Simulation summary

We ran PET-OMAD-S (machine-learned potential) on AgZrTa (Cmme, orthorhombic) (remark: without LO-TO splitting) and found that its highest optical phonon frequency at Γ is 179 cm⁻¹.

When Mg2Zn3S5 (I-4m2) (on the lattice of Mg2Zn3Se5) is calculated with GGA-PBEsol (remark: without LO-TO splitting), the highest optical phonon frequency at Γ is 353 cm⁻¹.

We ran r²SCAN on KTaF6 (potassium hexafluorotantalate(V)) (R-3, rhombohedral) (remark: without LO-TO splitting) and found that its highest optical phonon frequency at Γ is 695 cm⁻¹.

We ran GGA-PBEsol on 2H delafossite AuAlO2 (remark: without LO-TO splitting) and found that its highest optical phonon frequency at Γ is 773 cm⁻¹.

When MgZn2Se3 (P63mc, hexagonal) is calculated with GGA-PBEsol (remark: without LO-TO splitting), the highest optical phonon frequency at Γ is 331 cm⁻¹.

We ran r²SCAN+rVV10 on Pb2SnI6 (C2/m) (remark: without LO-TO splitting) and found that its highest optical phonon frequency at Γ is 126 cm⁻¹.

When Sn2Si3C4Ge (R3m, rhombohedral) (P = 6 GPa) is calculated with GGA-PBEsol (remark: without LO-TO splitting), the highest optical phonon frequency at Γ is 854 cm⁻¹.

When pseudobrookite-type aluminium titanate (+1.5% biaxial strain in (100), no Poisson relaxation) is calculated with r²SCAN (remark: without LO-TO splitting), the highest optical phonon frequency at Γ is 864 cm⁻¹.

When WVO4 (Imm2) is calculated with GGA-PBEsol (remark: without LO-TO splitting), the highest optical phonon frequency at Γ is 774 cm⁻¹.

We ran HSE on PbS (lead sulphide) (P21/m, monoclinic) (P = 3 GPa) (remark: without LO-TO splitting) and found that its highest optical phonon frequency at Γ is 272 cm⁻¹. In experiments on PbS (Fm-3m) at ambient pressure, the highest zone-centre phonon is 65 cm⁻¹ (at 300 K).

We ran rev-vdW-DF2 on GeNb2GaSb2 (P-4m2) (remark: without LO-TO splitting) and found that its highest optical phonon frequency at Γ is 228 cm⁻¹.

When delafossite PdCoO2 (+1.6% (10-10) biaxial strain) is calculated with r²SCAN (remark: without LO-TO splitting), the highest optical phonon frequency at Γ is 682 cm⁻¹. As measured, unstrained PdCoO2 (delafossite, R-3m) has a highest zone-centre phonon of 730 cm⁻¹ (single crystal).

When InGa5Al2P8 (R3m, rhombohedral) is calculated with PET-OMAD-S (machine-learned potential) (remark: without LO-TO splitting), the highest optical phonon frequency at Γ is 444 cm⁻¹.

When β-TaNO is calculated with GGA-PBEsol (remark: without LO-TO splitting), the highest optical phonon frequency at Γ is 827 cm⁻¹. Experimentally, TaNO (P21/c) has a highest zone-centre phonon of 835 cm⁻¹ (powder, Raman at ambient conditions).

We ran GGA-PBEsol on CuZnInSe3 (Cm, monoclinic) (remark: without LO-TO splitting) and found that its highest optical phonon frequency at Γ is 226 cm⁻¹.

When LaY2NC2 (P-3m1, trigonal) (-2% (0001) biaxial strain) is calculated with r²SCAN (remark: without LO-TO splitting), the highest optical phonon frequency at Γ is 489 cm⁻¹.